## lead dioxide [I4/m]
PBEsol results
mean atomic volume: 18 A^3/atom
expt.: PbO2 (P42/mnm): volume 13.87 Å³/atom (diffraction)

## C8PbSi7 [R3m]
PBEsol results
enthalpy of formation: 0.1 eV per atom

## Sn3SiGe4 [Cm], +1.5% uniaxial strain along [001]
HSE06 results
calculated electronic band gap: 0.0 eV

## MgZnZr [P4/nmm]
N12 results
calculated electronic band gap: 0.0 eV

## AsPdSb [Pmn21], (001)-plane biaxial strain: +0.8%
r²SCAN results
mean atomic volume: 22 A^3/atom

## HfNbCGa [P63mc], on the lattice of HfNbCSn
MS2 results
DOS within ~0.2 eV of EF: 0.311 states/eV per atom

## In3N7Sc4 [R-3m]
r²SCAN+rVV10 results
remark: doubtful: it includes the strain energy of another functional's geometry
enthalpy of formation: -1.3 eV per atom

## AsIn4PSb2 [Pmm2], at 3 gigapascals
PET-OMat-S (machine-learned potential) results
mean atomic volume: 30 A^3/atom

## CdGeK2O4 [I-4]
PBEsol results
remark: without LO-TO splitting
top zone-centre optical mode: 723 1/cm

## Cr3Ir2PdZr6 [Cmmm]
PBEsol results
total magnetic moment per atom: 0.2 μB/atom

## Ag3FH2 [I4/mmm]
SevenNet-0 (machine-learned potential) results
mean atomic volume: 13 A^3/atom

## Al3Ga2InSb6 [P3m1], +2% equibiaxial strain in (11-20), other strain components zero
PBEsol results
lowest q = 0 optical phonon frequency ν_opt (minus sign if imaginary): 27.42 1/cm

## BeZn3SeTe3 [Amm2]
PBEsol results
remark: doubtful
static relative permittivity: 11

## NbPt3 [Pm-3m], cell parameters taken from NbCo3
HSE06 results
DOS within ~0.2 eV of EF: 0.728 states/eV per atom
average electron speed at the Fermi level: 4.559 10⁵ m/s

## wurtzite AlN [P63mc], -0.75% biaxial strain in the (11-20) plane
PET-OMAD-S (machine-learned potential) results
energy difference ΔE with respect to the unstrained lattice: 1.524 meV/atom
avg. in-plane stress (+ = tension): -3.021 GPa

## Na3O4U [I4/mmm]
PBEsol results
remark: doubtful: the gap is so narrow that the bands may be inverted
electron band mass: 2.75 m₀

## S4SnTi [P-3m1]
HSE06+D3(BJ) results
calculated electronic band gap: 1.2 eV

## lead hafnate [R3m], (0001)-plane biaxial strain: -2.25%
HSE06 results
a: 5.700 Å
length of lattice vector c: 7.381 Å
density: 10.40 g cm⁻³
average nearest-neighbor distance: 2.093 Å
shortest Pb–X distance (X in the first shell): 2.445 Å
longest Pb bond length in the first coordination shell: 2.445 Å

## Al3As2InP2 [Amm2], +1.2% uniaxial strain parallel to [100]
PBEsol results
lowest q = 0 optical phonon frequency ν_opt (minus sign if imaginary): 51.28 1/cm
lattice thermal conductivity at room temperature, averaged over x, y and z: 22.52 W m-1 K-1
average κL at room temperature (isotopically pure): 22.56 W m-1 K-1

## rocksalt scandium nitride [Fm-3m], (110)-plane biaxial strain: +3%
PET-OMat-S (machine-learned potential) results
energy difference ΔE with respect to the unstrained lattice: 27.71 meV/atom
avg. in-plane stress (+ = tension): 12.35 GPa

## InO3Sc [R32]
r²SCAN results
calculated electronic band gap: 3.5 eV

## copper(I) tetracyanoborate [P-43m], uniaxial ε_[001] = -4.5%, ε⊥ = 0
r²SCAN+D4 results
static relative permittivity: 3

## Cd3S8Zn5 [P3m1], cell parameters taken from Mg3Zn5S8
r²SCANh results
calculated Eg (direct): 2.600 eV

## MnNb2 [I4/mcm]
PBEsol results
lowest q = 0 optical phonon frequency ν_opt (minus sign if imaginary): 28.14 1/cm

## BaCaAg2AsP [C2/m]
r²SCAN results
a: 18.34 Å
unit-cell parameter b: 4.480 Å
length of lattice vector c: 7.766 Å
density: 5.732 g cm⁻³
average nearest-neighbor distance: 2.792 Å
conventional unit cell angle β: 115.0 degrees

## SnSi3O8 [Cmmm]
rigid-ion Morse (force field) results
mean atomic volume: 9 A^3/atom

## BiGa2Sb [I-42d]
PBEsol results
enthalpy of formation: 0.0 eV per atom

## ScAsS3 [R3c]
TASK results
electron band mass: 1.59 m₀

## AlCZr2 [R3m]
r²SCAN results
lowest q = 0 optical phonon frequency ν_opt (minus sign if imaginary): 157.2 1/cm

## N3Sc2Zr [Immm], uniaxial ε_[010] = -1.5%, ε⊥ = 0
PBEsol results
remark: without LO-TO splitting
top zone-centre optical mode: 556 1/cm

## Hf2Co [P-3m1], on the lattice of Hf2Ru
r²SCAN results
DOS within ~0.2 eV of EF: 1.442 states/eV per atom

## Au4Eu2GaIn2Zn [C222]
HISS results
mean atomic volume: 23 A^3/atom